Q: What does DFT-PBEsol give for monoclinic RbRuSe2 [C2/c] (at 1.5 GPa)?
A: The average DOS within approximately ±0.2 eV of the Fermi level is 0.648 states/eV per atom.

Task: estimate the DFT-r2SCAN result for rhombohedral Co4HgSc3 [R-3m] (on the lattice of Sc3Co4Zn).
Answer: average DOS within approximately ±0.2 eV of the Fermi level 0.495 states/eV per atom

Task: estimate the DFT-PBEsol result for monoclinic BiCuSbSn [Pm].
Answer: average DOS within approximately ±0.2 eV of the Fermi level 0.349 states/eV per atom

Q: What does RPA@r2SCAN give for hexagonal SnTe [P63/mmc]?
A: The energy per atom referenced to the I4/mmm structure is 3.10 meV atom⁻¹.

Q: What does DFT-PBEsol give for double perovskite IrLa2O6Zn?
A: The magnetic moment is 0.09 Bohr magnetons per atom.

Task: estimate the DFT-r2SCAN result for cubic Cu7W [Fm-3m] (on the lattice of WRh7) (remark: doubtful: the run may have ended in a false, metastable or unconverged electronic or spin state).
Answer: G_H 41.22 GPa, VRH-averaged elastic modulus E 111.4 GPa, c11 154.6 GPa, c12 110.4 GPa and c44 62.48 GPa

Task: estimate the DFT-PBEsol result for trigonal Co2Pt [P-3m1] (+2% biaxial strain in the (0001) plane, other dimensions held).
Answer: magnetic moment 1.25 Bohr magnetons per atom

Q: What does DFT-HSE06 give for triclinic As2Mg2PPb2Sb [P1]?
A: The theoretical VBM–CBM gap is 0.38 eV.

Q: What does DFT-PBEsol give for monoclinic Al2C3MgNb6 [Cm] (Cm order with 33% unlike pairs)?
A: The V/N is 14.7 Å³/atom.

Task: estimate the PET-OMat-S (machine-learned potential) result for rhombohedral Mo2NbO6Ti [R3] (remark: doubtful: it relaxed to a cell whose proportions differ from the given one's by over 8%; without LO-TO splitting).
Answer: ω_max(Γ) 531 cm-1

Task: estimate the DFT-r2SCAN result for Pu2C3-type C3Y2 (+2.4% uniaxial strain along [001]).
Answer: V/N 14.2 Å³/atom

Q: What does PET-OMat-S (machine-learned potential) give for tetragonal CoTi2 [I4/mmm] (+2.4% uniaxial strain along [110])?
A: The strain-induced change in total energy is 3.727 meV atom⁻¹ and the stress along the uniaxial loading direction (positive for tension) is 3.523 GPa.

Task: estimate the r2SCAN+rVV10 result for trigonal Ge3SeTe2 [P3m1].
Answer: V/N 25.6 Å³/atom

Q: What does DFT-HSE06 give for triclinic Cl12ReTe2 [P-1] (+2.4% uniaxial strain along [001], other dimensions held)?
A: The theoretical VBM–CBM gap is 2.35 eV.

Q: What does DFT-PBEsol give for tetragonal Al5Ir4Pt [P4/m]?
A: The ΔE_f is -0.90 eV atom⁻¹.

Q: What does DFT-HSE06 give for hexagonal NiSi3Zr2 [P63/mmc] (remark: without LO-TO splitting)?
A: The ω_max(Γ) is 427 cm-1.

Q: What does DFT-r2SCAN give for InBiSe2 [C2/c] (on the lattice of InBiS2)?
A: The mean nearest-neighbour (NN) spacing is 2.679 angstrom and the average Se-site bond length (4 nearest neighbors) is 2.685 angstrom.

Task: estimate the DFT (LDA) result for triclinic AlPS2Se2 [P1].
Answer: electron effective mass 0.65 m0

Q: What does PET-OMat-S+D3(BJ) (machine-learned potential) give for C4HClN2S2 [P21/c]?
A: The frequency of the lowest Γ-point optical mode (negative values denote imaginary frequencies) is 31.21 cm-1.

Task: estimate the DFT (LDA) result for 87R-CSi (+1.5% uniaxial strain along [1-100]).
Answer: theoretical VBM–CBM gap 1.92 eV
As measured, unstrained CSi (4H, P63mc) has a band gap of 3.26 eV (indirect).

Q: What does DFT-PBEsol give for cubic Cs3HO4S [P-43m] (+1% uniaxial strain along [111])?
A: The V/N is 23.2 Å³/atom.

Q: What does DFT-r2SCAN give for orthorhombic Al2GaIr2PdTi3 [Amm2]?
A: The optical reflectivity at a wavelength of 589 nm is 54.29 %, the refractive index at 589 nm is 3.592, the imaginary refractive index (589 nm) is 3.216, the refractive index at 193 nm is 1.378 and the imaginary refractive index (193 nm) is 2.238.

Q: What does PBEsol+SOC give for orthorhombic Al2FeSr [Cmcm] (remark: not the ground state)?
A: The average DOS within approximately ±0.2 eV of the Fermi level is 1.120 states/eV per atom, the maximum site-projected spin moment is 1.717 Bohr magnetons and the maximum absolute m_orb over all atomic sites is 0.114 Bohr magnetons.

Task: estimate the DFT-HSE06 result for orthorhombic AgBaCuSe2 [Cmme].
Answer: V/N 24.7 Å³/atom

Task: estimate the DFT-PBEsol result for monoclinic Bi2O7Si2 [C2/m] (+0.5% biaxial strain in the (001) plane).
Answer: V/N 14.0 Å³/atom

Q: What does TM give for Zr3PbC [Cmcm]?
A: The average DOS within approximately ±0.2 eV of the Fermi level is 0.489 states/eV per atom.

Task: estimate the PET-OMat-S+D3(BJ) (machine-learned potential) result for Li4NCl [R-3m] (+3% biaxial strain in the (10-10) plane).
Answer: V/N 12.3 Å³/atom

Task: estimate the DFT-PBEsol result for Ti2CuAl [Pmmm] (at 4 GPa).
Answer: V/N 14.3 Å³/atom

Q: What does DFT-r2SCAN give for rhombohedral B2Fe [R-3m]?
A: The V/N is 7.5 Å³/atom.
When B2Fe (P6/mmm) is measured, the volume is 8.12 Å³/atom (diffraction).

Task: estimate the DFT-HSE06 result for cubic Fe6Ga2N [Fm-3m] (remark: doubtful: the cell is unstable against strain in DFT).
Answer: c11 -3.86 GPa, c12 170.0 GPa and c44 -119.5 GPa

Task: estimate the DFT-PBEsol result for rhombohedral Al2BaBi2O7 [R32] (-3% uniaxial strain along [0001], other dimensions held).
Answer: strain-induced change in total energy 4.689 meV atom⁻¹ and stress along the uniaxial loading direction (positive for tension) -2.558 GPa

Q: What does DFT-HSE06 give for trigonal LiO4RbW [P31c]?
A: The theoretical min. direct gap is 6.219 eV.